{"compound": "In2O3", "space_group": "C2/m, monoclinic", "method": "DD-RSH-CAM", "calculated energy band gap [eV]": 3.60, "measured": "In2O3 (bixbyite): optical gap 3.7 eV (onset of strong direct absorption, not the fundamental gap, optical absorption)"}
{"compound": "CrNbC2", "space_group": "P4/mmm, tetragonal", "method": "LDA (VWN)", "density of states within about 0.4 eV of the Fermi energy [states/eV per atom]": 0.680, "spin polarization near EF [%]": 38.12, "largest on-site spin moment [Bohr magnetons]": 1.645}
{"compound": "Rh4LaMg", "space_group": "F-43m, cubic", "method": "DFT-PBEsol", "calculated energy band gap [eV]": 0.00}
{"compound": "Pt2YMg", "space_group": "Fm-3m, cubic", "method": "DFT-PBEsol", "volume [Å^3/atom]": 18.3}
{"compound": "AgScF4", "space_group": "P4/mmm, tetragonal", "method": "DFT-PBEsol", "ε(0)": 14.9}
{"compound": "CuPF6", "space_group": "Fm-3m, cubic", "method": "optB88-vdW", "lowest optical-branch frequency at the BZ center (negative for an imaginary mode) [cm⁻¹]": -53.11}
{"compound": "AlCuNiTi", "space_group": "P63mc, hexagonal", "method": "EAM (force field)", "remark": "without LO-TO splitting", "top zone-centre optical mode [cm⁻¹]": 298}
{"compound": "NbAu", "space_group": "P4/nmm", "method": "hybrid DFT (HSE06)", "lowest optical-branch frequency at the BZ center (negative for an imaginary mode) [cm⁻¹]": 50.47}
{"compound": "Zn4Si", "space_group": "Im-3m, cubic", "method": "HISS", "density of states within about 0.2 eV of the Fermi energy [states/eV per atom]": 0.273}
{"compound": "wolframite WNiO4", "method": "HISS", "remark": "not the ground state", "largest on-site spin moment [Bohr magnetons]": 1.782, "measured": "ordered moment 2.25 μB (single crystal, for Ni, single-crystal neutron diffraction)"}
{"compound": "YOBr", "space_group": "P4/nmm", "method": "DFT (r2SCAN)", "volume [Å^3/atom]": 21.1}
{"compound": "BiLu2AsO8", "space_group": "C2, monoclinic", "system": "(001) biaxial strain, ε = -1.2%", "method": "hybrid DFT (HSE06)", "calculated direct band gap [eV]": 3.195}